Calculated properties

We ran DFT-r2SCAN on orthorhombic ordered AgMg0.5Zn1.5 in Cmcm and found that its V/N is 16.1 Å³/atom.
When monoclinic InAlAsSb in Pm is calculated with DFT-PBE, the V/N is 29.8 Å³/atom.
When Y2O3 in R-3c is calculated with DFT (LDA), the V/N is 13.9 Å³/atom. When Y2O3 (Ia-3) is measured, the volume is 14.87 Å³/atom (diffraction).
We ran DFT-PBEsol on SnSiO4 in Cmmm and found that its V/N is 10.0 Å³/atom.
When CoNiTi2O6 in R3 is calculated with DFT-PBEsol (remark: not the ground state), the V/N is 9.9 Å³/atom.
When orthorhombic Pb3ZrHf2O9 in Amm2 is calculated with DFT-PBEsol, the V/N is 14.3 Å³/atom.
We ran SevenNet-l3i5 (machine-learned potential) on rhombohedral Zn2HfZrO6 in R3 and found that its V/N is 12.0 Å³/atom.
When orthorhombic HfTiGe2O8 in Immm is calculated with PET-MAD-S 1.6 (machine-learned potential), the V/N is 10.4 Å³/atom.
We ran DFT (LDA) on anti-K2NiF4-type Ca4Bi2O and found that its V/N is 24.9 Å³/atom.
When w-BN is calculated with DFT-r2SCAN, the V/N is 5.9 Å³/atom. When BN (F-43m) is measured, the volume is 5.91 Å³/atom (diffraction).
When monoclinic P2Se3 in P21/c is calculated with PET-OMAD-S+D3(BJ) (machine-learned potential), the V/N is 20.8 Å³/atom.
When monoclinic NbW3Se7S in Pm is calculated with r²SCAN+D3(BJ), the V/N is 20.7 Å³/atom.
We ran DFT-PBE on tetragonal Li4RhH4 in I4/m and found that its V/N is 9.0 Å³/atom. Measurements on it find a volume of 9.18 Å³/atom (diffraction).
We ran DFT-PBE on CdBeSeTe in P3m1 and found that its V/N is 26.0 Å³/atom.
We ran rigid-ion Morse (force field) on rhombohedral ZnSiO3 in R3c and found that its V/N is 8.9 Å³/atom. Measurements on ZnSiO3 (C2/c) find a volume of 11.05 Å³/atom (diffraction).
We ran DFT-PBEsol on Sc2TaNbO8 in Immm and found that its V/N is 11.8 Å³/atom.